DFT results

Q: What does DFT (PBEsol) give for InBi [C2/m] (on the lattice of InSb)?
A: The mean distance to the nearest neighbour is 3.180 Å and the mean distance from the Bi site to its 14 nearest neighbours is 3.469 Å.

Q: What does DFT (PBEsol) give for Cd2Sn4S3Se3 [P2/m]?
A: The formation energy is -0.45 eV per atom.

Task: estimate the SCAN result for InBr [Pm-3m].
Answer: volume 31.4 Å³ per atom
Experimentally, InBr (Cmcm) has a volume of 32.67 Å³/atom (diffraction).

Q: What does DFT (PBEsol) give for rhombohedral Li₄Fe₃NiO₈ [R3̄m]?
A: The lattice constant a is 5.639 Å, the lattice constant c is 14.07 Å, the density is 4.910 g/cm³, the mean distance to the nearest neighbour is 1.962 Å, the shortest distance from Ni to its first shell of neighbours is 1.987 Å and the longest distance from Ni to its first shell of neighbours is 1.987 Å.

Q: What does SCAN give for tetragonal HfZr₃O₈ [P4̄m2]?
A: The calculated band gap is 4.73 eV.

Task: estimate the DFT (PBEsol) result for CO2 [P42/mnm].
Answer: volume 9.1 Å³ per atom
When CO2 (Pa-3) is measured, the volume is 14.82 Å³/atom (150 K, diffraction).

Q: What does DFT (PBE) give for orthorhombic Hg₄SeTe₂S [Aem2] (ε_biax = -2.25% in the (001) plane, all other strains zero)?
A: The calculated band gap is 0.00 eV.

Task: estimate the r2SCAN meta-GGA result for orthorhombic Fe₃Co₄Ni₅ [Pmmm] (remark: doubtful: it includes the strain energy of another functional's geometry).
Answer: formation energy -0.09 eV per atom

Q: What does PBE+D3(BJ) give for trigonal In₃GaSe₂S₂ [P3m1] (under 3 GPa pressure)?
A: The lattice constant a is 3.814 Å, the lattice constant c is 15.56 Å, the density is 5.392 g/cm³, the mean distance to the nearest neighbour is 2.523 Å, the shortest distance from Ga to its first shell of neighbours is 2.476 Å and the longest distance from Ga to its first shell of neighbours is 2.588 Å.

Task: estimate the MACE-MPA-0 (machine-learned potential) result for monoclinic Ru₂RhCo [P2/m].
Answer: volume 13.4 Å³ per atom

Task: estimate the r2SCAN+D3(BJ) result for zinc-blende MgSe.
Answer: formation energy -1.46 eV per atom
Experiment gives MgSe (NaCl type (B1), Fm-3m) a formation enthalpy of -272 kJ/mol (298 K).

Q: What does DFT (PBEsol) give for Na4RuIrO6 [C2] (at 6 GPa)?
A: The lattice constant a is 5.347 Å, the lattice constant b is 9.254 Å, the lattice constant c is 5.461 Å, the density is 6.267 g/cm³, the mean distance to the nearest neighbour is 2.081 Å and the shortest distance from Ir to its first shell of neighbours is 2.030 Å.

Q: What does r2SCAN meta-GGA give for Zn3P2 [Pn-3m]?
A: The density of states within about 0.2 eV of the Fermi level is 0.085 states/eV per atom.

Task: estimate the DFT (PBE) result for CuAu-I ordered InGaAs₂.
Answer: energy relative to the P3m1 structure -19.16 meV/atom

Task: estimate the PBE0@PBE result for orthorhombic HfZr₂GeO₈ [Amm2] (under 1.5 GPa pressure).
Answer: calculated smallest direct gap 5.051 eV

Q: What does DFT (PBE) give for lautite (CuAsS) ((001) biaxial strain, ε = -1%)?
A: The density of states within about 0.4 eV of the Fermi level is 0.089 states/eV per atom, the energy relative to the unstrained cell is 0.976 meV/atom and the mean in-plane stress, positive in tension is -0.883 GPa.